Relaxed structures from a DFT study of interstitial Cr in BeO (P63mc)

They can include metastable forms and reference structures, such as a clean host or a free molecule. Learned potentials proposed many of the starting structures, and made any amorphous part.

A periodic cell (Be52CrO52, charge +6), relaxed in r2SCAN with forces of up to 0.32 eV/Å left:
105
Lattice="6.7271 6.991 0 -2.6908 9.3213 0 4.0363 2.3303 8.741" pbc="T T T"
Be 1.354 3.908 0.017
Be -0.004 6.216 0.007
Be 2.679 6.234 0.01
Be 1.344 8.558 0.011
Be 3.978 8.595 0.048
Be 2.689 10.883 0.02
Be 5.372 10.889 0.009
Be 1.342 13.202 0.019
Be 0.057 10.908 0.072
Be 4.034 13.144 0.066
Cr 6.739 6.991 0.855
O 1.347 3.884 1.671
O 4.044 3.903 1.703
O -0.012 6.23 1.656
O 2.697 6.23 1.66
O 1.322 8.564 1.684
O 4.016 8.57 1.678
O 0.023 10.89 1.74
O 2.679 10.886 1.73
O 5.388 10.875 1.659
O 4.02 13.183 1.719
O 5.435 6.276 1.757
O 6.715 8.481 1.751
O -1.419 8.591 1.78
Be 2.686 3.155 2.213
Be 3.916 5.406 2.227
Be 1.341 5.454 2.199
Be 0.12 7.685 2.24
Be 2.663 7.767 2.202
Be 1.369 10.088 2.195
Be 4.046 10.134 2.201
Be 6.728 10.253 2.232
Be 2.664 12.42 2.193
Be 5.414 12.411 2.214
Be 5.176 7.891 2.397
Be -1.172 10.217 2.42
Be 4.025 14.546 2.403
O 1.342 5.455 3.843
O -0.02 7.77 3.841
O 2.684 7.778 3.837
O 6.731 10.101 3.836
O 5.396 12.43 3.849
O 2.69 3.131 3.904
O 4.044 5.463 3.853
O 5.372 7.782 3.902
O 8.075 7.789 3.936
O 4.049 10.098 3.86
O 4.04 14.765 3.908
O 1.337 10.116 4.032
O 2.687 12.44 4.021
Be 2.749 10.851 4.231
Be 3.993 3.953 4.306
Be 1.309 3.937 4.378
Be 2.66 6.24 4.385
Be 5.378 6.232 4.438
Be 1.336 8.44 4.371
Be 3.989 8.551 4.425
Be 6.694 8.595 4.439
Be -0.042 10.937 4.382
Be 5.402 10.89 4.39
Be 4.145 13.218 4.415
Be 6.732 13.191 4.412
Be 5.402 15.518 4.447
Be 1.353 10.045 5.908
Be 2.732 12.455 5.926
O 5.4 6.238 6.041
O 2.669 6.253 6.023
O 1.326 8.523 6.021
O 4.027 8.533 6.033
O 6.698 8.571 6.042
O 5.414 10.889 6.023
O 8.065 10.901 6.034
O 4.06 13.209 6.04
O 5.366 15.513 6.05
O 6.722 13.216 6.055
O 4.041 3.918 6.152
O 9.406 8.553 6.152
O 2.701 10.874 6.159
Be 2.629 3.169 6.364
Be 4.024 5.654 6.519
Be 7.89 7.674 6.528
Be 4.208 10.018 6.512
Be 2.667 7.788 6.591
Be 5.373 7.781 6.6
Be 6.735 10.122 6.593
Be 5.407 12.431 6.596
Be 8.058 12.467 6.582
Be 4.027 14.744 6.608
Be 6.716 14.745 6.601
Be 4.099 4.009 7.85
Be 9.352 8.45 7.848
Be 2.771 10.833 7.819
O 4.038 5.497 8.162
O 8.037 7.745 8.167
O 2.668 7.801 8.234
O 5.381 7.78 8.232
O 4.072 10.093 8.158
O 6.749 10.115 8.235
O 8.075 12.431 8.239
O 6.715 5.415 8.252
O 9.505 10.063 8.254
O 5.363 12.437 8.253
O 6.731 14.781 8.255
O 2.607 12.378 8.386
O 8.077 17.203 8.381

A periodic cell (Be52CrO52, charge +6, net moment 2 μB), relaxed in r2SCAN with forces of up to 0.20 eV/Å left:
105
Lattice="6.7271 6.991 0 -2.6908 9.3213 0 4.0363 2.3303 8.741" pbc="T T T"
Be 1.362 3.895 0.031
Be 0.005 6.217 0.021
Be 2.699 6.221 0.02
Be 1.348 8.552 0.027
Be 2.69 10.882 0.038
Be 5.391 10.886 0.024
Be 1.342 13.195 0.028
Be 4.016 8.576 0.053
Be 0.024 10.889 0.088
Be 4.036 13.172 0.069
Cr 6.688 6.975 0.821
O 1.348 3.889 1.671
O 4.046 3.904 1.703
O -0.012 6.234 1.653
O 2.7 6.229 1.655
O 1.322 8.561 1.681
O 4.028 8.566 1.678
O 0.014 10.887 1.748
O 2.678 10.886 1.728
O 5.392 10.87 1.657
O 4.025 13.189 1.721
O 5.42 6.271 1.757
O 6.743 8.488 1.806
O -1.413 8.612 1.817
Be 2.686 3.144 2.213
Be 3.937 5.414 2.228
Be 1.331 5.456 2.198
Be 0.057 7.727 2.219
Be 2.664 7.777 2.201
Be 1.353 10.096 2.202
Be 4.041 10.134 2.201
Be 6.735 10.189 2.217
Be 2.671 12.428 2.198
Be 5.407 12.41 2.211
Be 5.243 7.934 2.394
Be -1.222 10.191 2.417
Be 4.089 14.575 2.396
O 1.34 5.458 3.84
O -0.02 7.765 3.842
O 2.685 7.778 3.834
O 6.732 10.108 3.842
O 5.393 12.43 3.846
O 2.691 3.135 3.903
O 4.041 5.464 3.858
O 5.371 7.787 3.912
O 4.051 10.098 3.857
O 4.04 14.762 3.914
O 8.086 7.794 3.965
O 1.34 10.112 4.023
O 2.687 12.439 4.019
Be 2.749 10.851 4.245
Be 3.994 3.951 4.311
Be 1.317 3.93 4.373
Be 2.672 6.236 4.38
Be 5.387 6.233 4.428
Be 1.334 8.445 4.362
Be 4.005 8.542 4.421
Be 6.711 8.59 4.432
Be -0.042 10.934 4.377
Be 5.415 10.888 4.386
Be 4.137 13.225 4.411
Be 6.737 13.2 4.407
Be 5.401 15.528 4.442
Be 1.347 10.045 5.928
Be 2.729 12.457 5.943
O 5.402 6.242 6.042
O 2.667 6.253 6.017
O 1.322 8.518 6.017
O 4.022 8.531 6.032
O 6.693 8.576 6.046
O 5.411 10.89 6.02
O 8.063 10.904 6.031
O 4.06 13.21 6.04
O 4.039 3.927 6.144
O 9.403 8.552 6.145
O 2.705 10.87 6.145
O 6.718 13.212 6.052
O 5.366 15.508 6.054
Be 2.628 3.169 6.396
Be 4.024 5.645 6.516
Be 7.893 7.676 6.519
Be 4.191 10.027 6.509
Be 2.656 7.794 6.592
Be 5.365 7.787 6.599
Be 6.726 10.131 6.591
Be 5.392 12.437 6.602
Be 8.047 12.469 6.584
Be 4.027 14.744 6.612
Be 6.707 14.749 6.604
Be 9.359 8.432 7.834
Be 2.761 10.833 7.83
Be 4.105 4.008 7.861
O 4.076 10.089 8.146
O 4.039 5.508 8.155
O 8.034 7.739 8.158
O 2.664 7.795 8.229
O 5.378 7.785 8.229
O 6.749 10.12 8.23
O 9.483 10.071 8.213
O 8.07 12.429 8.234
O 6.712 5.411 8.255
O 5.358 12.436 8.252
O 6.73 14.773 8.255
O 8.077 17.169 8.337
O 2.602 12.375 8.359

A periodic cell (Be52CrO52, charge -3, net moment 3 μB), relaxed in r2SCAN with forces of up to 0.43 eV/Å left:
105
Lattice="6.7271 6.991 0 -2.6908 9.3213 0 4.0363 2.3303 8.741" pbc="T T T"
Be 0.01 1.578 0.007
Be 1.355 3.913 0.003
Be 2.707 6.249 0.036
Be 5.394 6.241 0.016
Be -1.344 8.563 0.044
Be 4.039 8.587 0.019
Be 5.371 10.929 0.045
Be 1.344 8.568 0.074
Be 2.68 10.916 0.058
O 4.117 12.362 1.162
O 5.053 6.521 1.543
O 4.009 3.931 1.617
O 0.038 6.125 1.609
O 1.458 8.573 1.635
O -0.972 8.866 1.559
O 1.367 3.901 1.668
O 2.65 6.225 1.668
O 6.766 8.565 1.662
O 4.012 8.659 1.658
O 5.499 10.726 1.706
O 2.594 10.834 1.706
O 0.048 11.013 1.658
Be 4.165 13.631 1.764
Be 2.724 3.176 2.182
Be 1.361 5.459 2.186
Be 4.09 5.471 2.182
Be 2.674 7.798 2.165
Be 5.317 7.909 2.184
Be 1.314 10.049 2.174
Be 6.797 10.069 2.221
Be -1.234 10.226 2.188
Be 4.004 10.151 2.19
Be 5.481 12.285 2.19
Be 2.653 12.457 2.184
Be -0.562 7.519 2.27
Cr 4.031 15.282 2.317
Be 4.031 13.393 3.741
O 1.345 5.452 3.848
O 2.693 7.781 3.839
O 4.029 10.124 3.848
O 2.698 3.156 3.85
O 4.035 5.473 3.864
O -0.048 7.743 3.878
O 5.368 7.829 3.862
O 8.092 7.822 3.867
O 1.317 10.093 3.854
O 6.757 10.098 3.878
O 2.635 12.402 3.858
O 5.427 12.352 3.859
Be 1.31 8.534 4.317
O 4.005 14.871 4.332
Be 1.355 3.91 4.388
Be 4.066 3.916 4.387
Be 2.683 6.228 4.36
Be 4.023 8.587 4.366
Be 6.738 8.563 4.397
Be 0.011 10.918 4.372
Be 2.685 10.903 4.373
Be 5.378 10.88 4.409
Be 6.694 13.191 4.397
Be 5.338 6.266 4.487
Be 5.388 15.572 4.474
O 4.041 3.932 6.031
O 2.673 6.224 6.004
O 1.348 8.551 5.978
O 4.049 8.591 5.994
O 6.73 8.57 6.04
O 9.417 8.607 6.003
O 2.703 10.9 6.007
O 5.391 10.881 6.049
O 8.072 10.909 6.036
O 6.72 13.211 6.03
O 5.299 6.293 6.122
O 5.432 15.619 6.09
O 4.046 13.208 6.203
Be 2.718 7.787 6.484
Be 1.352 10.135 6.487
Be 4.027 14.759 6.487
Be 6.711 14.773 6.532
Be 2.709 3.155 6.563
Be 4.014 5.472 6.602
Be 5.375 7.814 6.595
Be 8.091 7.814 6.585
Be 4.033 10.132 6.57
Be 6.729 10.124 6.583
Be 2.727 12.473 6.565
Be 5.347 12.459 6.592
Be 8.059 12.464 6.573
O 2.785 7.779 8.058
O 6.663 14.766 8.116
O 8.061 17.117 8.057
O 4.03 5.467 8.233
O 6.713 5.491 8.212
O 5.408 7.809 8.219
O 8.069 7.808 8.2
O 4.051 10.108 8.193
O 6.751 10.121 8.212
O 9.425 10.163 8.182
O 5.392 12.441 8.246
O 2.667 12.468 8.207
O 8.072 12.473 8.217
Be 8.088 15.499 8.537
Be 4.049 8.571 8.72
Be 4.037 13.245 8.725
Be 5.373 15.572 8.709

A periodic cell (Be52CrO52, charge -1, net moment 1 μB), relaxed in r2SCAN with forces of up to 0.33 eV/Å left:
105
Lattice="6.7271 6.991 0 -2.6908 9.3213 0 4.0363 2.3303 8.741" pbc="T T T"
Be -0.01 6.207 0.023
Be 1.372 8.542 0.028
Be 4.053 8.543 0.031
Be 0 10.863 0.036
Be 2.695 10.881 0.024
Be 5.38 10.881 0.02
Be 4.024 13.21 0.036
O 4.802 5.926 1.101
Cr 6.318 6.758 1.317
O 3.973 3.78 1.656
O 1.354 3.913 1.668
O -0.022 6.207 1.682
O 2.556 6.234 1.663
O -1.19 8.531 1.668
O 1.387 8.554 1.672
O 4.016 8.63 1.686
O 6.81 8.68 1.668
O 0.002 10.85 1.694
O 2.687 10.892 1.672
O 5.391 10.877 1.679
O 4.071 13.136 1.691
Be 3.88 5.358 2.105
Be 2.669 3.075 2.205
Be 1.313 5.448 2.21
Be 0.083 7.756 2.212
Be 2.717 7.768 2.201
Be 1.357 10.101 2.205
Be 4.016 10.15 2.217
Be 6.764 10.165 2.211
Be 2.674 12.443 2.202
Be 5.396 12.395 2.223
Be -1.319 10.099 2.309
Be 5.358 8.082 2.403
Be 4.282 14.573 2.404
Be 5.596 6.337 3.549
O 4.082 5.469 3.732
O 2.707 3.122 3.862
O 1.376 5.451 3.863
O 0.061 7.759 3.856
O 2.72 7.789 3.856
O 8.1 7.777 3.914
O 1.361 10.106 3.86
O 4.033 10.143 3.873
O 6.759 10.143 3.858
O 2.707 12.441 3.857
O 5.418 12.41 3.877
O 5.364 7.942 3.974
O 4.176 14.654 3.975
Be 1.372 3.912 4.39
Be 4.085 3.952 4.354
Be 2.768 6.233 4.361
Be 1.377 8.542 4.389
Be 6.735 8.599 4.421
Be 0.029 10.898 4.399
Be 2.695 10.901 4.39
Be 5.402 10.881 4.407
Be 6.761 13.202 4.405
Be 5.435 15.505 4.421
Be 4.018 8.587 4.456
Be 4.064 13.167 4.457
O 4.061 3.911 6.009
O 2.713 6.225 6.021
O 1.355 8.538 6.029
O 6.712 8.59 6.013
O 9.424 8.55 6.038
O 2.698 10.884 6.036
O 8.084 10.894 6.029
O 5.412 15.492 6.012
O 4.011 8.568 6.075
O 5.395 10.879 6.053
O 4.051 13.171 6.075
O 6.744 13.201 6.051
O 5.407 6.229 6.166
Be 8 7.722 6.434
Be 2.712 3.148 6.525
Be 4.093 5.484 6.543
Be 1.367 10.086 6.539
Be 5.377 7.741 6.556
Be 2.696 7.767 6.583
Be 4.049 10.103 6.58
Be 6.744 10.106 6.579
Be 2.697 12.438 6.567
Be 5.395 12.427 6.596
Be 8.1 12.44 6.571
Be 4.008 14.764 6.558
Be 6.736 14.756 6.578
O 7.869 7.642 7.969
O 9.408 10.12 8.149
O 6.71 5.386 8.242
O 4.018 5.455 8.221
O 2.677 7.768 8.231
O 5.338 7.784 8.235
O 4.061 10.097 8.219
O 6.745 10.097 8.226
O 2.701 12.428 8.211
O 5.395 12.421 8.242
O 8.075 12.439 8.225
O 6.722 14.76 8.227
O 8.074 17.06 8.161
Be 9.183 8.418 8.394
Be 4.054 3.942 8.714
Be 5.378 6.223 8.729
Be 6.69 8.526 8.737
Be 2.741 10.862 8.721
Be 5.337 15.506 8.732

A periodic cell (Be52CrO52, charge -1, net moment 3 μB), relaxed in r2SCAN with forces of up to 0.33 eV/Å left:
105
Lattice="6.7271 6.991 0 -2.6908 9.3213 0 4.0363 2.3303 8.741" pbc="T T T"
Be 0.022 6.2 0.032
Be 1.387 8.533 0.032
Be 0.014 10.868 0.026
Be 2.709 10.86 0.022
Be 5.393 10.872 0.019
Be 4.035 13.184 0.026
Be 2.777 6.215 0.09
Be 4.079 8.507 0.058
O 4.533 6.386 0.928
Cr 6.266 6.55 1.366
O 4.031 3.878 1.617
O 6.773 8.641 1.645
O 1.355 3.906 1.673
O -0.044 6.209 1.689
O 2.496 6.244 1.744
O -1.229 8.574 1.659
O 1.364 8.561 1.676
O 4.024 8.643 1.728
O 0.021 10.894 1.683
O 2.677 10.878 1.673
O 5.407 10.854 1.681
O 4.085 13.023 1.682
Be 4.016 5.484 2.073
Be 2.701 3.142 2.187
Be 1.295 5.444 2.237
Be 0.049 7.76 2.207
Be 2.695 7.773 2.227
Be -1.29 10.144 2.248
Be 1.354 10.1 2.203
Be 4.021 10.146 2.229
Be 6.765 10.141 2.2
Be 2.661 12.415 2.189
Be 5.42 12.355 2.228
Be 5.351 8.033 2.433
Be 4.076 14.348 2.478
Be 5.503 6.29 3.623
O 2.713 3.129 3.846
O 4.047 5.476 3.777
O 0.05 7.757 3.849
O 1.35 5.443 3.884
O 2.709 7.799 3.883
O 8.086 7.774 3.869
O 1.355 10.107 3.858
O 4.032 10.146 3.887
O 6.757 10.128 3.851
O 2.703 12.438 3.85
O 5.413 12.402 3.887
O 5.366 7.935 3.995
O 4.153 14.639 3.986
Be 4.081 3.958 4.348
Be 1.364 3.909 4.384
Be 2.738 6.233 4.371
Be 1.367 8.545 4.394
Be 6.737 8.595 4.425
Be 0.024 10.899 4.377
Be 2.691 10.898 4.394
Be 5.404 10.87 4.414
Be 6.753 13.198 4.412
Be 5.429 15.497 4.389
Be 4.017 8.588 4.471
Be 4.063 13.142 4.485
O 4.08 3.922 5.989
O 2.711 6.225 6.035
O 1.355 8.543 6.039
O 6.731 8.583 6.016
O 9.43 8.553 6.024
O 2.698 10.881 6.045
O 8.084 10.894 6.015
O 5.417 15.475 5.978
O 4.023 8.567 6.09
O 5.403 10.87 6.058
O 4.054 13.161 6.087
O 6.745 13.195 6.055
O 5.42 6.237 6.167
Be 8.011 7.696 6.411
Be 2.728 3.181 6.484
Be 4.103 5.493 6.543
Be 1.366 10.087 6.542
Be 5.402 7.747 6.589
Be 2.705 7.765 6.589
Be 4.058 10.098 6.586
Be 6.756 10.098 6.589
Be 2.695 12.438 6.57
Be 5.404 12.416 6.603
Be 8.103 12.433 6.581
Be 6.74 14.747 6.569
Be 4.016 14.764 6.554
O 7.934 7.584 7.934
O 9.461 10.18 8.07
O 6.726 5.384 8.235
O 4.043 5.466 8.222
O 2.696 7.769 8.231
O 4.066 10.097 8.227
O 6.761 10.101 8.231
O 2.702 12.427 8.219
O 5.4 12.413 8.242
O 8.089 12.428 8.235
O 6.742 14.737 8.215
O 8.062 17.078 8.191
O 5.387 7.793 8.259
Be 9.161 8.519 8.287
Be 4.053 3.943 8.7
Be 5.399 6.237 8.732
Be 2.762 10.872 8.707
Be 5.366 15.494 8.696

A periodic cell (Be52CrO52, charge +1, net moment 1 μB), relaxed in r2SCAN with forces of up to 0.35 eV/Å left:
105
Lattice="6.7271 6.991 0 -2.6908 9.3213 0 4.0363 2.3303 8.741" pbc="T T T"
O -1.257 8.487 1.475
O 1.35 3.882 1.643
O 4.041 3.895 1.645
O 0 6.206 1.64
O 2.685 6.224 1.648
O 5.333 6.222 1.561
O 1.334 8.547 1.639
O 3.969 8.591 1.614
O 6.703 8.593 1.559
Be -1.25 10.142 1.562
O 0.06 10.909 1.583
O 2.683 10.882 1.647
O 5.382 10.874 1.644
O 4.037 13.139 1.585
Be 4.042 14.654 1.586
Be 5.224 7.869 2.09
Be 2.697 3.121 2.183
Be 1.346 5.435 2.178
Be 4.011 5.427 2.185
Be 0.029 7.744 2.185
Be 2.654 7.773 2.18
Be 1.357 10.096 2.186
Be 4.016 10.137 2.183
Be 6.734 10.13 2.186
Be 2.679 12.424 2.185
Be 5.392 12.419 2.186
Cr 6.827 6.952 2.812
O 2.699 3.108 3.828
O 1.345 5.437 3.822
O 4.037 5.442 3.83
O 0 7.767 3.83
O 2.679 7.774 3.824
O 1.347 10.103 3.831
O 4.029 10.108 3.828
O 6.732 10.099 3.827
O 2.693 12.431 3.831
O 5.381 12.428 3.824
O 5.337 7.798 3.862
O 8.098 7.774 4.076
O 4.045 14.739 4.073
Be 1.352 3.889 4.357
Be 4.04 3.885 4.36
Be 2.682 6.218 4.357
Be 1.34 8.549 4.363
Be 4.005 8.562 4.375
Be 0.011 10.88 4.388
Be 2.686 10.882 4.363
Be 5.382 10.881 4.356
Be 4.042 13.197 4.39
Be 6.727 13.201 4.358
Be 5.345 6.168 4.456
Be 6.755 8.606 4.459
Be 5.441 15.505 4.497
O 4.042 3.895 6.02
O 2.685 6.217 6.002
O 1.344 8.545 6.02
O 4.027 8.548 6.009
O 2.688 10.878 6.033
O 5.387 10.877 5.997
O 8.069 10.879 6.005
O 6.729 13.203 6.004
O 5.36 6.231 6.066
O 6.705 8.564 6.068
O 9.44 8.561 6.056
O 4.036 13.183 6.058
O 5.407 15.523 6.105
Be 2.684 3.122 6.522
Be 4.023 5.454 6.549
Be 2.695 7.764 6.53
Be 8.07 7.772 6.545
Be 1.34 10.09 6.529
Be 4.056 10.092 6.514
Be 2.692 12.437 6.528
Be 5.394 12.42 6.535
Be 8.071 12.435 6.532
Be 4.036 14.763 6.548
Be 5.368 7.78 6.573
Be 6.722 10.112 6.558
Be 6.732 14.741 6.566
O 4.029 5.453 8.19
O 6.729 5.454 8.197
O 2.702 7.758 8.18
O 5.378 7.77 8.215
O 8.057 7.776 8.197
O 4.067 10.079 8.153
O 6.723 10.106 8.2
O 9.396 10.12 8.175
O 2.696 12.441 8.242
O 5.402 12.42 8.184
O 8.073 12.441 8.188
O 6.721 14.738 8.201
O 8.064 17.07 8.233
Be 3.983 3.928 8.646
Be 9.358 8.575 8.643
Be 2.748 10.835 8.581
Be 5.384 6.223 8.732
Be 4.044 8.534 8.729
Be 6.716 8.551 8.735
Be 5.388 10.873 8.726
Be 8.037 10.904 8.698
Be 6.732 13.197 8.738
Be 9.417 13.206 8.731
Be 4.12 13.256 8.657
Be 8.072 15.441 8.664
Be 5.382 15.548 8.728

A periodic cell (Be52CrO52, charge +1, net moment 3 μB), relaxed in r2SCAN with forces of up to 0.55 eV/Å left:
105
Lattice="6.7271 6.991 0 -2.6908 9.3213 0 4.0363 2.3303 8.741" pbc="T T T"
Be 2.68 6.229 0
Be 2.695 10.865 0.008
O -1.228 8.557 1.441
Be 4.063 14.652 1.448
O 6.678 8.644 1.513
Be -1.298 10.196 1.528
O 1.351 3.901 1.64
O 4.047 3.909 1.648
O -0.005 6.227 1.64
O 5.338 6.265 1.551
O 1.34 8.552 1.641
O 3.977 8.6 1.61
O 0.045 10.923 1.583
O 5.377 10.893 1.644
O 4.039 13.131 1.562
O 2.69 6.234 1.651
O 2.677 10.888 1.653
Be 5.266 7.903 2.067
Be 2.696 3.133 2.18
Be 1.345 5.449 2.175
Be 4.023 5.446 2.184
Be 0.027 7.765 2.181
Be 2.665 7.782 2.179
Be 1.347 10.1 2.183
Be 4.017 10.143 2.181
Be 6.73 10.143 2.169
Be 2.685 12.434 2.187
Be 5.386 12.434 2.187
Cr 6.853 6.732 2.85
O 2.696 3.098 3.826
O 1.342 5.434 3.818
O 4.035 5.44 3.834
O -0.004 7.758 3.838
O 2.685 7.772 3.823
O 5.364 7.78 3.82
O 1.345 10.097 3.832
O 4.032 10.101 3.827
O 6.735 10.088 3.815
O 2.692 12.42 3.838
O 5.375 12.42 3.828
O 8.096 7.721 4.041
Be 1.349 3.882 4.349
O 4.026 14.694 4.258
Be 4.038 3.878 4.358
Be 2.675 6.216 4.354
Be 1.343 8.545 4.36
Be 4.02 8.552 4.36
Be 6.757 8.578 4.424
Be -0.001 10.86 4.374
Be 2.684 10.872 4.36
Be 5.388 10.87 4.352
Be 4.035 13.158 4.434
Be 6.722 13.189 4.361
Be 5.317 6.148 4.515
Be 5.466 15.471 4.58
O 4.039 3.896 6.016
O 2.678 6.218 5.997
O 1.345 8.543 6.021
O 4.034 8.547 5.997
O 6.713 8.555 6.05
O 9.437 8.556 6.049
O 2.679 10.87 6.037
O 5.392 10.867 5.995
O 8.067 10.879 5.998
O 6.723 13.201 6.01
O 5.338 6.242 6.101
O 4.036 13.145 6.102
O 5.424 15.528 6.151
Be 2.68 3.122 6.511
Be 2.701 7.765 6.521
Be 1.337 10.086 6.528
Be 4.058 10.09 6.506
Be 6.726 10.104 6.548
Be 2.682 12.432 6.537
Be 8.067 12.433 6.529
Be 4.031 14.751 6.544
Be 4.008 5.458 6.557
Be 5.371 7.789 6.579
Be 8.07 7.778 6.559
Be 5.396 12.404 6.552
Be 6.743 14.732 6.584
O 4.071 10.086 8.143
O 4.021 5.474 8.18
O 6.728 5.462 8.203
O 2.709 7.763 8.168
O 5.38 7.786 8.218
O 8.059 7.786 8.204
O 6.725 10.108 8.195
O 9.389 10.132 8.157
O 5.405 12.418 8.197
O 8.073 12.447 8.186
O 2.685 12.463 8.233
O 6.721 14.733 8.208
O 8.067 17.075 8.259
Be 3.967 3.954 8.629
Be 9.348 8.6 8.641
Be 2.769 10.866 8.564
Be 5.382 6.235 8.728
Be 4.044 8.545 8.729
Be 5.392 10.874 8.729
Be 8.035 10.911 8.695
Be 9.415 13.217 8.733
Be 4.12 13.263 8.655
Be 8.076 15.417 8.658
Be 5.381 15.553 8.731

A periodic cell (Be52CrO52, charge +1, net moment 5 μB), relaxed in r2SCAN with forces of up to 0.62 eV/Å left:
105
Lattice="6.7271 6.991 0 -2.6908 9.3213 0 4.0363 2.3303 8.741" pbc="T T T"
Be 2.666 6.226 0.003
Be 2.694 10.855 0.018
O -1.207 8.5 1.337
Be 3.969 14.669 1.277
Be -1.295 10.187 1.353
O 5.303 6.256 1.508
O 6.681 8.592 1.532
O 1.342 3.884 1.645
O 4.038 3.901 1.645
O -0.007 6.214 1.638
O 1.346 8.549 1.642
O 3.999 8.58 1.631
O 0.043 10.911 1.571
O 5.376 10.887 1.647
O 4.028 13.153 1.563
O 2.674 6.225 1.652
O 2.68 10.879 1.659
Be 5.296 7.831 2.119
Be 2.69 3.121 2.183
Be 1.339 5.436 2.178
Be 4.019 5.444 2.174
Be 0.035 7.75 2.156
Be 2.675 7.774 2.183
Be 1.341 10.099 2.19
Be 4.023 10.125 2.19
Be 6.726 10.115 2.177
Be 2.68 12.435 2.188
Be 5.378 12.439 2.186
Cr 4.453 15.977 2.844
O 2.699 3.112 3.831
O 1.336 5.44 3.821
O 4.038 5.449 3.826
O -0.009 7.777 3.842
O 2.683 7.776 3.826
O 5.387 7.766 3.813
O 1.338 10.107 3.842
O 4.03 10.103 3.837
O 6.727 10.095 3.819
O 2.695 12.429 3.84
O 5.37 12.435 3.828
O 8.096 7.793 4.191
Be 5.386 10.88 4.348
O 4.021 14.718 4.27
Be 1.343 3.886 4.351
Be 4.042 3.896 4.355
Be 2.677 6.218 4.35
Be 4.031 8.545 4.352
Be 1.345 8.552 4.362
Be 0.009 10.896 4.413
Be 2.683 10.879 4.361
Be 4.032 13.179 4.434
Be 6.72 13.2 4.359
Be 5.335 6.188 4.483
Be 6.738 8.593 4.458
Be 5.482 15.501 4.647
O 4.042 3.907 6.019
O 2.674 6.218 5.997
O 1.34 8.546 6.03
O 4.028 8.543 5.989
O 5.393 10.879 5.99
O 8.064 10.884 5.999
O 6.724 13.204 6.01
O 5.333 6.253 6.097
O 6.685 8.574 6.082
O 9.452 8.576 6.09
O 2.678 10.874 6.054
O 4.033 13.151 6.106
O 5.425 15.525 6.186
Be 2.681 3.141 6.516
Be 2.701 7.763 6.517
Be 1.33 10.086 6.531
Be 4.071 10.083 6.488
Be 2.679 12.444 6.532
Be 5.396 12.409 6.548
Be 8.066 12.433 6.534
Be 4.017 14.76 6.542
Be 4.01 5.468 6.554
Be 5.36 7.789 6.589
Be 8.057 7.793 6.552
Be 6.721 10.116 6.56
Be 6.743 14.725 6.599
O 4.092 10.069 8.113
O 4.016 5.469 8.187
O 6.72 5.463 8.204
O 2.705 7.758 8.169
O 5.37 7.777 8.227
O 8.034 7.785 8.194
O 6.727 10.113 8.209
O 9.381 10.144 8.153
O 5.407 12.414 8.194
O 8.07 12.445 8.197
O 2.683 12.465 8.25
O 6.719 14.721 8.218
O 8.046 17.063 8.268
Be 2.785 10.837 8.503
Be 3.937 3.96 8.641
Be 9.29 8.625 8.621
Be 4.148 13.278 8.645
Be 5.376 6.229 8.736
Be 4.043 8.537 8.727
Be 5.395 10.869 8.729
Be 8.037 10.91 8.721
Be 9.414 13.211 8.739
Be 8.074 15.381 8.66
Be 5.372 15.555 8.728

A periodic cell (Be52CrO52, charge +3, net moment 3 μB), relaxed in r2SCAN with forces of up to 0.56 eV/Å left:
105
Lattice="6.7271 6.991 0 -2.6908 9.3213 0 4.0363 2.3303 8.741" pbc="T T T"
Be 1.368 3.939 0.023
Be -0.006 6.212 0.022
Be 2.672 6.232 0.022
Be 1.355 8.553 0.028
Be 3.99 8.573 0.049
Be 2.682 10.874 0.029
Be 5.345 10.929 0.022
Be 1.336 13.192 0.027
Be 4.018 13.16 0.048
Be 0.04 10.886 0.056
Cr 4.033 16.157 0.677
O 6.723 8.516 1.637
O 1.339 3.888 1.666
O 4.031 3.895 1.674
O -0.012 6.228 1.658
O 2.695 6.22 1.658
O 1.324 8.548 1.672
O 4.028 8.553 1.68
O -0.004 10.874 1.7
O 2.681 10.875 1.687
O 5.377 10.879 1.667
O 4.023 13.209 1.688
O 5.417 6.223 1.846
O -1.402 8.555 1.859
Be 2.688 3.13 2.208
Be 4.008 5.435 2.21
Be 1.34 5.455 2.2
Be 0.006 7.75 2.212
Be 2.667 7.764 2.204
Be 1.353 10.092 2.214
Be 4.028 10.116 2.211
Be 6.724 10.166 2.214
Be 2.674 12.423 2.209
Be 5.387 12.433 2.211
Be 5.263 7.805 2.341
Be -1.251 10.133 2.355
Be 4.022 14.633 2.416
O 1.335 5.445 3.843
O 2.68 7.772 3.841
O 6.724 10.101 3.832
O 2.686 3.113 3.875
O 4.023 5.448 3.861
O -0.006 7.763 3.858
O 5.369 7.79 3.901
O 8.072 7.792 3.934
O 1.336 10.11 3.915
O 4.028 10.104 3.872
O 2.686 12.424 3.881
O 5.378 12.43 3.854
O 4.024 14.729 3.962
Be 2.704 10.882 4.33
Be 1.329 3.91 4.367
Be 4.032 3.913 4.352
Be 2.671 6.222 4.378
Be 5.365 6.218 4.419
Be 1.334 8.508 4.363
Be 4.005 8.541 4.394
Be 6.698 8.578 4.407
Be -0.011 10.904 4.375
Be 5.393 10.889 4.369
Be 4.05 13.18 4.424
Be 6.723 13.203 4.392
Be 5.386 15.507 4.412
O 4.034 3.928 6.025
O 2.671 6.23 6.031
O 1.327 8.518 6.016
O 4.02 8.524 6.026
O 6.685 8.566 6.033
O 5.416 10.883 6.015
O 8.07 10.896 6.029
O 6.716 13.205 6.048
O 5.367 15.508 6.042
O 5.383 6.226 6.053
O 9.391 8.558 6.149
O 2.705 10.877 6.149
O 4.036 13.193 6.063
Be 1.338 10.016 6.362
Be 2.685 3.23 6.457
Be 4.022 5.521 6.527
Be 7.896 7.679 6.492
Be 4.198 10.015 6.483
Be 2.683 12.532 6.463
Be 2.675 7.76 6.572
Be 5.359 7.764 6.585
Be 6.742 10.116 6.577
Be 5.395 12.427 6.583
Be 8.057 12.454 6.573
Be 4.022 14.745 6.587
Be 6.708 14.733 6.581
Be 9.274 8.49 7.84
Be 2.82 10.812 7.84
O 8.002 7.734 8.147
O 4.1 10.073 8.143
O 8.061 17.081 8.134
O 6.708 5.42 8.241
O 4.025 5.553 8.185
O 2.666 7.8 8.225
O 5.377 7.789 8.226
O 6.745 10.11 8.226
O 9.454 10.098 8.2
O 2.645 12.419 8.206
O 5.37 12.425 8.236
O 8.074 12.43 8.234
O 6.719 14.762 8.234
Be 4.033 4.138 8.622
